Computed values

Compound; Space group; System; Method; Remark; Result; experiment
Ba₃MoWO₉; R3c; -; r2SCAN; -; "hole mass (harmonic mean over directions) 4.671 m_e; energy of mixing from Ba3W2O9 and Ba3Mo2O9 in the R-3c structure -1.214 meV/atom"; -
Li₂MgSi; F4̄3m; neutral V_Li defect (next to 4 Li and 4 Mg), 64-atom host supercell, chemical potentials taken from the elemental phases; r2SCAN; -; defect formation energy 0.01 eV; -
Ti₂Pd₂InGa; P6̄m2; neutral V_Ga defect, supercell size: 36 atoms; r2SCAN; -; "mean outward shift of the defect site's first shell of neighbours -0.207 Å; largest shift of a host atom 1.353 Å"; -
Pd2Al; I4/mmm; (101) surface, 14.1 Å film; LDA; -; work function 4.76 eV; -
Ti2NbRu6Al3; P-3m1; -; PBEsol; -; density of states within about 0.4 eV of the Fermi level 0.679 states/eV per atom; -
Al₂Ga₂N₃P; Pm; -; SevenNet-l3i5 (machine-learned potential); -; "longitudinal speed of sound in a polycrystal 6.905 km/s; transverse speed of sound in a polycrystal 3.706 km/s; elastic Debye temperature 523.2 K"; -
Ba₆Sr₂Pd; Fm3̄m; (111) face, 7.2 Å thick film; HISS; -; work function 2.24 eV; -
ordered Mg₀.₂₅Zn₀.₇₅O; Pmmm; -; AM05; -; volume 9.7 Å³ per atom; -
LaCu₂F₆; C2/m; (010) face, 4.1 Å thick film; HSE06; doubtful: it includes the strain energy of another functional's geometry; surface energy 0.30 J/m²; -
ScNi₂B₂C; -; (100) thin film, ~8 Å thick, indexed on the ordered crystal's axes; HSE06; -; density of states within about 0.2 eV of the Fermi level 0.455 states/eV per atom; -
Ga₄Al₂PAs₅; Pm; neutral V_As defect (site 5 of 5), supercell size: 24 atoms; WC; doubtful: the moment doesn't fit the electron count, so bands are partly filled on this k-mesh; "net spin moment of the cell 0.612 μB; largest spin moment on one atom 0.045 μB"; -
SC16 GaAs; -; Ca_Ga defect, site fraction 1/16; optB88-vdW; doubtful: it includes the strain energy of another functional's geometry; substitution energy -1.09 eV; -
Sb₄SSeTe₄; Cm; 2D sheet, number of layers: 1; LAK; doubtful: it includes the strain energy of another functional's geometry; energy of formation -0.02 eV per atom; -
SrCo2N2; I4/mcm; -; WC; -; theoretical band gap 0.00 eV; -
Cu₃AsS₄; P4̄3m; neutral As_S defect, supercell size: 32 atoms; BEEF-vdW; -; density of states within about 0.4 eV of the Fermi level 0.417 states/eV per atom; -
rubidium molybdenum arsenide Rb2Mo3As3; P-6m2; K replacing Rb (site 1 of 2), 1 in 8; r2SCAN; -; substitution energy 0.09 eV; -
YNbN₂; Pnma; neutral V_N defect (next to 3 Nb and 3 Y), 32-atom host supercell, chemical potentials taken from the elemental phases; PBEsol; -; defect formation energy 3.22 eV; -
VPt2SSe5; Cm; sheet, 1 layer; HSE06+D3(BJ); doubtful: this k-mesh is coarse for a metal; ionization potential 5.85 eV; -
Fe2Ge3; P-4c2; Si substituting for Ge (5-fold site), 1 in 24; HSEsol; -; "theoretical widest gap near the Fermi level 0.623 eV; theoretical gap between filled and empty levels 0.623 eV"; -
SrTeO₃; P2₁/c; P_O defect (site 3 of 3), site fraction 1/24; r2SCAN+rVV10; -; "net spin moment of the cell 1 μB; largest spin moment on one atom 0.356 μB"; -
Na₂PdSe₂; Cmc2₁; Cl_Se defect (site 2 of 2), dopant: Cl, 12.5%; DD-RSH-CAM; doubtful: a missing or small moment may come from starting with too little spin, or none; "theoretical widest gap near the Fermi level 0.809 eV; theoretical gap between filled and empty levels 0.000 eV; net spin moment of the cell 0.000 μB; largest spin moment on one atom 0.000 μB"; -
TiMnCo₄; F4̄3m; Cu_Co defect, site fraction 1/16; r2SCAN+rVV10; doubtful; "density of states within about 0.4 eV of the Fermi level 0.848 states/eV per atom; spin polarisation near the Fermi level -46.93 %; net spin moment of the cell 35.83 μB; largest spin moment on one atom 3.792 μB"; -
Au2Ag12In5; -; (100) film, about 13 Å thick (on the ordered crystal's own axes); r2SCAN; -; work function 4.26 eV; -
monoclinic wolframite-type CuWO₄; -; (001) face, 7.5 Å thick film; r2SCAN; not the ground state; surface energy 0.97 J/m²; -
wurtzite CdO; P63mc; -; SevenNet-l3i5 (machine-learned potential); -; volume 17.1 Å³ per atom; CdO (Fm-3m): volume 12.95 Å³/atom (diffraction)
ordered Mg₂.₅Zn₀.₅Ag₂; P4/mmm; neutral V_Zn defect, supercell size: 40 atoms; r2SCAN; -; "mean outward shift of the defect site's first shell of neighbours -0.026 Å; largest shift of a host atom 0.110 Å"; -
Sc₂SbTe; R3m; neutral V_Te defect, 28-atom host supercell, chemical potentials taken from the elemental phases; PBEsol; -; defect formation energy 3.75 eV; -
Ca₂TiPt₃Si₄; P4̄m2; neutral V_Ca defect, supercell size: 30 atoms; HSE06; -; density of states within about 0.4 eV of the Fermi level 0.410 states/eV per atom; -
TiNbAlN; P6̄m2; (112̄0) face, 7.5 Å thick film; GAM; doubtful: it includes the strain energy of another functional's geometry; surface energy 2.59 J/m²; -
Co2Pd2Ni5; -; (100) film, about 10 Å thick (on the ordered crystal's own axes); BEEF-vdW; -; "density of states within about 0.2 eV of the Fermi level 1.344 states/eV per atom; spin polarisation near the Fermi level -79.00 %; largest spin moment on one atom 2.047 μB"; -
TiMnCoGe; F4̄3m; neutral Co_Ge defect, supercell size: 32 atoms; PBEsol; doubtful: the moment doesn't fit the electron count, so bands are partly filled on this k-mesh; theoretical gap between filled and empty levels 0.000 eV; -
Pt4Ni3Pd3Cu2; I4/mmm; -; PBEsol; -; energy of formation -0.02 eV per atom; -